When Co2 Ni1 Pt3 (C2/m, #12) is calculated with r2SCAN meta-GGA, the magnetic moment is 1.01 μB per atom.
We ran r2SCAN+U on Fe11 O32 P8 Ti1 (P-1, #2) and found that its largest atomic moment is 3.50 μB, its magnetisation is 0.00 T and its lead of parallel spins over the best other order is -14 meV per magnetic atom.
When Al4 Ni3 O12 Y1 (Im-3, #204) is calculated with r2SCAN meta-GGA, the calculated band gap is 1.13 eV.
We ran r2SCAN meta-GGA on B5 O10 Tl1 Zn1 (Ibam, #72) and found that its bulk modulus is 119 GPa.
When As1 Ge1 Rh2 (Pmn21, #31) is calculated with r2SCAN meta-GGA, the volume is 15.3 Å³ per atom.
When Hf1 Mg1 O12 W3 (P213, #198) is calculated with r2SCAN meta-GGA, the formation energy is -2.65 eV per atom.
We ran r2SCAN meta-GGA on the Bi1 C2 In1 Zr3 (001) surface (P21/m, #11) and found that its work function is 4.39 eV.
When Bi2 Ca1 N5 Sr1 Zr10 (Cmcm, #63) is calculated with r2SCAN meta-GGA, the density is 6.64 g/cm³, the energy above competing phases is 42 meV/atom, the cohesive energy is 5.97 eV/atom and the states at Fermi level is 0.50 per eV per atom.
Experimentally, Ba5Ta4O15 (P-3m1) has a volume of 14.23 Å³/atom (diffraction). When Ba5Ta4O15 (P-3m1) is calculated with HSE06 hybrid DFT, the volume is 14.3 Å³ per atom.
We ran RPBE on the Al1 Co1 Ga1 (101) surface (Pnma, #62) and found that its adsorption energy of O by RPBE is -0.61 eV.
We ran the study of a defect in HSE06 (on r2SCAN's structures) on a F_{O} center in Na1 O4 Si1 Y1 (Pnma, #62) and found that its dopant donor level below the conduction-band bottom, by HSE06 is 1.46 eV, its defect's acceptor level by HSE06, above the valence-band top is 4.61 eV and its defect's deepest level by HSE06, from the nearer band edge is 1.46 eV.
We ran r2SCAN+rVV10 on Li2TeO4 (Pbcn) and found that its formation energy is -1.72 eV per atom.
When Ni6B5 (C2/c) is calculated with r2SCAN meta-GGA, the magnetic moment is 0.00 μB per atom.
Experimentally, BaO (phase not stated) has an electron mass of 0.86 m_e (500 to 700 K, polaron, Hall mobility). We ran r2SCAN, without spin-orbit coupling, over all directions on NiAs-type BaO (P63/mmc) and found that its electron effective mass is 0.58 electron masses.
Experimentally, Ga2Se3 (Cc) has a bulk modulus of 51 GPa (powder, high-pressure X-ray diffraction). When β-Ga2Se3 (Cc) is calculated with r2SCAN meta-GGA, the bulk modulus is 35 GPa.
When Ba1 Cu2 O4 (Cmmm, #65) is calculated with r2SCAN+U, the shear modulus is 28 GPa and the Young's modulus is 75 GPa.
We ran a fit to the RPA's screening (on r2SCAN's bands) on Al1 Cu1 Te4 Zn2 (I-42m, #121) and found that its inverse range of the screening is 1.17 Å⁻¹.
When Cl47 Gd1 Pb7 Se1 Th8 (P1, #1) is calculated with r2SCAN+rVV10, the formation energy is -2.15 eV per atom.
We ran HSE06 hybrid DFT on double perovskite LiLa2TaO6 and found that its formation energy is -3.23 eV per atom.
When BaPd5 (P6/mmm) is calculated with r2SCAN meta-GGA, the bulk modulus is 111 GPa.
When Ag3 Cd1 Ga2 Te6 (Pm, #6) is calculated with r2SCAN meta-GGA, the formation energy is -0.28 eV per atom.
When Mn8WSi15O40 (P-1) is calculated with r2SCAN+U (remark: the magnetic order is undecided), the largest atomic moment is 4.19 μB, the magnetisation is 0.40 T and the lead of parallel spins over the best other order is -4 meV per magnetic atom.
When Co2 V1 (P42/mnm, #136) is calculated with r2SCAN meta-GGA, the largest atomic moment is 1.74 μB, the magnetisation is 0.73 T, the size of the spin polarisation at Fermi level is 36 % and the lead of parallel spins over the best other order is 12 meV per magnetic atom.
When the (001) surface of FeCo3Sb4 (C2/m) is calculated with r2SCAN meta-GGA, the surface energy is 0.76 J/m².